DFT results

[hybrid DFT (HSE06)] ordered W0.5Mo0.5S1.5Se0.5, two-dimensional structure: theoretical bandgap energy = 2.15 eV
[HSE06@PBE] AlN2Y in Ima2, no. 46: theoretical bandgap energy = 2.57 eV
[DFT (LDA)] romarchite (tin monoxide), -3% biaxial strain in the (001) plane: theoretical bandgap energy = 0.00 eV [experiment: unstrained SnO (P4/nmm): band gap 0.7 eV]
[hybrid DFT (HSE06)] MoSSe, sheet: theoretical bandgap energy = 2.03 eV
[hybrid DFT (HSE06)] tungsten diselenide in P63/mmc, no. 194, on the lattice of WS2: theoretical bandgap energy = 1.13 eV [experiment: WSe2 (P63/mmc): band gap 1.2 eV (n-type)]
[MS2] Al2GaN3 in Cm, no. 8, +3% uniaxial strain along [100]: theoretical bandgap energy = 3.11 eV [experiment: Al2GaN3 (alloy, P63mc): band gap 4.87 eV (film, optical transmittance and reflectance)]
[PBE+D3] Cu2PSe in R-3m, no. 166: theoretical bandgap energy = 0.00 eV
[GFN1-xTB (tight binding)] ordered Sn0.2Si0.8C in R3m, no. 160, -1.2% biaxial strain in the (10-10) plane: theoretical bandgap energy = 1.96 eV
[DFT-PBEsol] sodium sulphide in P63/mmc, no. 194: theoretical bandgap energy = 1.60 eV
[GW (G0W0@PBEsol)] As2Be2Ca in P-3m1, no. 164, +2% uniaxial strain along [0001]: theoretical bandgap energy = 1.43 eV
[DFT-PBEsol] NiPdSi2 in P21: theoretical bandgap energy = 0.00 eV
[hybrid DFT (HSE06)] HfSnO4 in Cmmm: theoretical bandgap energy = 4.05 eV
[GW (G0W0@PBE)] ordered Ga0.75Al0.25N in P3m1, no. 156, +0.5% biaxial strain in the (10-10) plane: theoretical bandgap energy = 3.50 eV [experiment: Ga0.75Al0.25N (alloy, amorphous): optical gap 4.1 eV (film, from transmission cutoff near 300 nm, UV-visible transmission)]
[optB88-vdW] AlB7N6Sb2 in Pm: theoretical bandgap energy = 0.00 eV
[PBE+SOC] C4Si3Ta in P3m1, no. 156, +1.6% uniaxial strain along [0001]: theoretical bandgap energy = 0.00 eV
[r²SCAN0] Sc2GaAlSe6 in R3: theoretical bandgap energy = 2.66 eV